Calculated properties

At the HISS level, rhombohedral Na2NiO2 (R-3m) (remark: doubtful: it relaxed to a cell whose proportions differ from the given one's by over 8%) shows a calculated energy gap of 0.71 eV.
At the HSE03+SOC level, orthorhombic HfZnAl2 (Cmmm) shows a calculated energy gap of 0.00 eV.
According to LDA (VWN), BaSe3 (Cmcm) (remark: doubtful: the gap is so narrow that the bands may be crossed or inverted) has a calculated energy gap of 0.04 eV. Experimentally, BaSe3 (P-421m) has a band gap of 1.6 eV (powder, optical absorption edge).
According to v2-sregTM, Pb7SnS8 (P4/mmm) (remark: doubtful: the gap is so narrow that the bands may be crossed or inverted) has a calculated energy gap of 0.02 eV.
At the HSE06 level, monoclinic LiCuGa2Se3S (Cm) shows a calculated energy gap of 1.73 eV.
At the r2SCAN level, monoclinic Na2Pb2S3 (C2/m) shows a calculated energy gap of 1.49 eV.
According to vdW-DF3-opt1, orthorhombic K2AuBr2Cl2 (Cmmm) (-1% (001) biaxial strain) has a calculated energy gap of 0.00 eV.
At the WC level, trigonal Rb2KCl3 (P-3m1) (in the Rb2KBr3 lattice) shows a calculated energy gap of 4.68 eV.
According to r2SCAN+SOC, rhombohedral TaW4 (R-3m) (+2% (11-20) biaxial strain) has a calculated energy gap of 0.00 eV.
At the PBEsol level, orthorhombic SnGe3Si6 (Imm2) (-3% (100) biaxial strain) shows a calculated energy gap of 0.00 eV.
According to r2SCAN+D3(BJ), Sr3Ga3Ge2SbO14 (P321) (+3% biaxial strain in the (0001) plane, other dimensions held) has a calculated energy gap of 3.63 eV.
At the PBEsol level, hexagonal TaTiVN3 (P-6) shows a calculated energy gap of 0.00 eV.
At the HSE06 level, monoclinic AlNbO4 (C2/m) (-1% biaxial strain in the (001) plane) shows a calculated energy gap of 5.14 eV.
At the PBEsol level, TaW2MoCo2 (Fmm2) (on the lattice of TaNb2MoCo2) shows a calculated energy gap of 0.00 eV.
According to mBEEF, orthorhombic In4GaSb5 (Imm2) (-1.2% (001) biaxial strain) has a calculated energy gap of 0.00 eV. As measured, unstrained Ga0.2In0.8Sb (alloy, F-43m) has a band gap of 0.23 eV (polycrystal, 300 K, electrical and optical).
At the DSH level, trigonal Ga2AlBP4 (P3m1) (-1.5% (10-10) biaxial strain) shows a calculated energy gap of 1.34 eV.